Formula & Symmetry & System & Functional & Remark & Result & expt. \\
\hline
(110)-oriented zinc-blende Si₀.₅Ge₀.₅ surface & - & H-passivated thin film, t = 11.9 Å & LDA & - & electron affinity 3.33 eV & - \\
(001)-oriented ordered Ge₀.₅Si₀.₅O₂ surface & P2₁, no. 4 & 7.1 Å slab & PBE0@PBE & - & electron affinity 4.54 eV & - \\
(010)-oriented marcasite-type nickel diarsenide surface & - & 11.5 Å slab & PBEsol & - & vacuum work function 4.88 eV & - \\
ordered Sc₀.₂₅In₀.₂₅Al₀.₅N & Pm, no. 6 & - & PBEsol & - & CBM effective mass 0.26 m0 & - \\
(112̄0)-oriented 2H-LiNbS₂ surface & - & 8.3 Å slab & LDA & doubtful: it includes the strain energy of another functional's geometry & surface formation energy 1.93 J m⁻² & - \\
WSSe & P3̄m1, no. 164 & 2D slab, 1 layer thick & SCAN & - & calculated energy band gap 1.86 eV & WSSe (P3m1): optical gap 1.89 eV (film, 1 layer, 4 K, reflectance contrast and photoluminescence) \\
Fe2CoNi & P4/mmm & - & PBE & - & atomic volume 11.5 Å^3/atom & - \\
Zr₃CN₂ & P3̄m1, no. 164 & - & PBE & - & calculated energy band gap 0.00 eV & - \\
(010)-oriented ordered Hg₀.₄Zn₀.₆S₀.₈Se₀.₂ surface & Imm2, no. 44 & 7.9 Å slab & PBEsol & - & electron affinity 4.41 eV & - \\
PtZnSn2 & P-3m1 & (11-20) surface, 8.8 Å film & PBE & doubtful & density of states within about 0.2 eV of the Fermi energy 0.529 states/eV per atom & - \\
InCu₃O₂ & R3̄m, no. 166 & neutral copper vacancy defect, simulation box of 24 atoms & PBEsol & doubtful & density of states within about 0.4 eV of the Fermi energy 0.162 states/eV per atom & - \\
BaSrF4 & R-3m & - & PET-MAD-S 1.6 (machine-learned potential) & without LO-TO splitting & ω_max(Γ) 305 cm^-1 & - \\